monoclinic Se2S (C2), +2.4% biaxial strain in the (010) plane; r2SCAN+D3(BJ) (remark: doubtful: two programs disagree under rev-vdW-DF2); lattice constant a 7.506 Å; lattice constant b 4.337 Å
ZnSe; DFT (r2SCAN); lattice constant a 5.665 Å; density 5.275 g/cm³; mean distance to the nearest neighbour 2.453 Å; shortest distance from Se to its first shell of neighbours 2.453 Å; longest distance from Se to its first shell of neighbours 2.453 Å; vs lab value: a = 5.667 Å (zinc blende, 300 K), density 5.27 g/cm³ (zincblende)
Hg2OS (Cm); DFT (r2SCAN); lattice constant a 13.28 Å; lattice constant b 3.897 Å; lattice constant c 6.546 Å; density 9.036 g/cm³; mean distance to the nearest neighbour 2.289 Å; β of the conventional cell 102.9 °
monoclinic Ba2LaNbO6 (C2/m), -2% uniaxial strain along [100]; hybrid DFT (HSE06); lattice constant a 10.29 Å; lattice constant b 6.097 Å; lattice constant c 6.126 Å; density 6.288 g/cm³; mean distance to the nearest neighbour 2.172 Å; shortest distance from La to its first shell of neighbours 2.365 Å
monoclinic Sr4ZnCdP2As2 (Pm); DFT (r2SCAN); lattice constant a 7.672 Å; lattice constant b 4.272 Å; lattice constant c 9.218 Å; density 4.247 g/cm³; mean distance to the nearest neighbour 2.652 Å; β of the conventional cell 106.7 °
orthorhombic CaMgAu2Al (F222); DFT (r2SCAN); lattice constant a 5.963 Å; lattice constant b 5.965 Å; lattice constant c 11.90 Å; density 7.618 g/cm³; mean distance to the nearest neighbour 2.771 Å; mean distance from Al to its 8 nearest neighbours 2.812 Å
tetragonal RbNa2CuS2 (I4/mmm); DFT (r2SCAN); lattice constant a 4.842 Å; lattice constant c 13.81 Å; density 2.659 g/cm³; mean distance to the nearest neighbour 2.545 Å; mean distance from Rb to its 4 nearest neighbours 3.424 Å
monoclinic Ga2Al2As2PSb (P2); DFT (r2SCAN); lattice constant a 5.741 Å; lattice constant b 5.741 Å; lattice constant c 5.747 Å; density 4.348 g/cm³; mean distance to the nearest neighbour 2.449 Å; β of the conventional cell 90.03 °
Ca3La3AlGa2Si3 (C2); DFT (r2SCAN); lattice constant a 9.395 Å; lattice constant b 11.22 Å; lattice constant c 6.143 Å; density 4.143 g/cm³; mean distance to the nearest neighbour 2.861 Å; β of the conventional cell 102.8 °
tetragonal Mg2CdZnO4 (P-4m2), at 8 GPa; DFT (r2SCAN); lattice constant a 3.248 Å; lattice constant c 9.213 Å; density 4.961 g/cm³; mean distance to the nearest neighbour 1.964 Å; shortest distance from Mg to its first shell of neighbours 1.933 Å; longest distance from Mg to its first shell of neighbours 1.933 Å
tetragonal HfTiN2S (I4mm), +1% biaxial strain in the (001) plane; hybrid DFT (HSE06); lattice constant a 3.908 Å; lattice constant c 12.05 Å; density 5.167 g/cm³; mean distance to the nearest neighbour 2.094 Å; shortest distance from Ti to its first shell of neighbours 2.048 Å; longest distance from Ti to its first shell of neighbours 2.224 Å
TaNi6Sn (P4/mmm); DFT (r2SCAN); lattice constant a 3.665 Å; lattice constant c 7.313 Å; density 11.02 g/cm³; mean distance to the nearest neighbour 2.555 Å
Ba2AuSb (Fm-3m); hybrid DFT (HSE06); lattice constant a 8.276 Å; density 6.953 g/cm³; mean distance to the nearest neighbour 3.584 Å
triclinic CsGaCl3 (P-1); DFT-PBEsol (remark: doubtful); lattice constant a 6.190 Å; mean distance from Cl to its nearest neighbour 2.243 Å
Cd2Hg2SeS3 (C2); hybrid DFT (HSE06); lattice constant a 13.35 Å; lattice constant b 5.966 Å; lattice constant c 5.963 Å; density 6.261 g/cm³; mean distance to the nearest neighbour 2.566 Å; β of the conventional cell 116.5 °
delafossite AgInO2; hybrid DFT (HSE06); lattice constant a 3.296 Å; lattice constant c 18.89 Å; density 7.141 g/cm³; mean distance to the nearest neighbour 2.107 Å; mean distance from In to its 6 nearest neighbours 2.181 Å; vs lab value: a = 3.277, c = 18.878 Å (diffraction)
monoclinic Pb3SnS4 (C2/m), -0.75% biaxial strain in the (001) plane; DFT (r2SCAN); lattice constant a 13.81 Å; lattice constant b 4.166 Å; lattice constant c 7.316 Å; density 6.964 g/cm³; mean distance to the nearest neighbour 2.933 Å; shortest distance from Pb to its first shell of neighbours 2.956 Å
rhombohedral CdNiC2O6 (R-3), +2% biaxial strain in the (0001) plane; hybrid DFT (HSE06); lattice constant a 4.855 Å; lattice constant c 15.33 Å; density 4.633 g/cm³; mean distance to the nearest neighbour 1.470 Å; shortest distance from C to its first shell of neighbours 1.282 Å; longest distance from C to its first shell of neighbours 1.282 Å
Ti2Se3 (R-3c); DFT (r2SCAN); lattice constant a 6.396 Å; lattice constant c 17.56 Å; density 5.329 g/cm³; mean distance to the nearest neighbour 2.550 Å; shortest distance from Ti to its first shell of neighbours 2.550 Å; longest distance from Ti to its first shell of neighbours 2.804 Å
monoclinic YClBr2 (C2/m), +1.5% biaxial strain in the (001) plane; HSE06+D3; lattice constant a 7.263 Å; lattice constant b 12.23 Å; lattice constant c 6.915 Å; density 3.263 g/cm³; mean distance to the nearest neighbour 2.725 Å; shortest distance from Y to its first shell of neighbours 2.647 Å
Co2CuAl (Fmmm); DFT (r2SCAN); lattice constant a 5.152 Å; lattice constant b 5.155 Å; lattice constant c 7.086 Å; density 7.356 g/cm³; mean distance to the nearest neighbour 2.541 Å; mean distance from Cu to its 12 nearest neighbours 2.553 Å
cubic LaAuCu4 (F-43m); DFT (r2SCAN); lattice constant a 7.239 Å; density 10.33 g/cm³; mean distance to the nearest neighbour 2.679 Å
orthorhombic Na2InGaH4 (Amm2); DFT (r2SCAN); lattice constant a 4.578 Å; lattice constant b 4.977 Å; lattice constant c 11.33 Å; density 3.017 g/cm³; mean distance to the nearest neighbour 1.893 Å; shortest distance from Na to its first shell of neighbours 2.402 Å
cubic Y2Sc6O (Fm-3m); DFT-PBEsol; lattice constant a 9.304 Å; density 3.823 g/cm³; mean distance to the nearest neighbour 2.459 Å